Calculated properties

We ran vdW-DF2 on layered lithium cobalt dioxide and found that its aggregate shear modulus is 76.5 GPa, its polycrystalline elastic modulus E is 193 GPa, its Poisson's ratio (polycrystalline average) is 0.262, its elastic stiffness constant C11 is 323 GPa, its elastic stiffness constant C12 is 88.8 GPa and its elastic stiffness constant C13 is 55.1 GPa. In the lab, it shows a shear modulus of 80 GPa (pulse-echo ultrasound), a Young's modulus of 191 GPa (nanoindentation) and a Poisson's ratio of 0.24 (pulse-echo ultrasound).
We ran LAK on rhombohedral elemental bismuth (R-3m) and found that its aggregate shear modulus is 8.64 GPa, its polycrystalline elastic modulus E is 22.6 GPa, its Poisson's ratio (polycrystalline average) is 0.311, its elastic stiffness constant C11 is 52.8 GPa, its elastic stiffness constant C12 is 17.4 GPa and its elastic stiffness constant C13 is 13.2 GPa. Experimentally, it has a shear modulus of 12 GPa (cast), a Young's modulus of 31.7 GPa (in tension), a Poisson's ratio of 0.33 (α-As type), a C11 of 63.7 GPa (single crystal, 295 K), a C12 of 24.52 GPa (290 K, ultrasonic pulse echo overlap) and a C13 of 24.7 GPa (single crystal, 295 K).